| Formula | Space group | Method | Shear modulus [GPa] | Young's modulus [GPa] | Poisson ratio | Density [g/cm³] | Hydrostatic bulk modulus [GPa] | Universal anisotropy index | experimental value |
|---|---|---|---|---|---|---|---|---|---|
| Sr2V3O9 | P21/c | r2SCAN+U | 39.8 | 104 | 0.31 | 4.23 | 86.8 | 1.0 | - |
| Ba5Ru2O10 | #194 | DFT (r2SCAN) | 36.7 | 96.7 | 0.32 | 6.31 | 83.9 | 0.71 | - |
| Ti2CoAl3 | #194 | DFT (r2SCAN) | 100 | 241 | 0.20 | 4.42 | 135 | 0.01 | - |
| V2Te3 | #11 | DFT (r2SCAN) | 31.4 | 77.7 | 0.24 | 6.41 | 48.7 | 0.21 | - |
| LaAg2Au2 | #139 | DFT (r2SCAN) | 21.6 | 60.1 | 0.39 | 11.2 | 90.5 | 2.2 | - |
| C16H14CaO8 | #15 | r2SCAN+rVV10 | 6.7 | 17.5 | 0.31 | 1.58 | 13.4 | 3.0 | - |
| Zr2Zn3In3 | #47 | DFT (r2SCAN) | 62.8 | 155 | 0.24 | 7.87 | 98.2 | 0.03 | - |
| monoclinic WP2 | - | DFT (r2SCAN) | 126 | 312 | 0.24 | 9.25 | 196 | 0.54 | density 9.3 g/cm³ (α); WP2 (Cmc21): bulk modulus 234 GPa (equation-of-state fit to compression data) |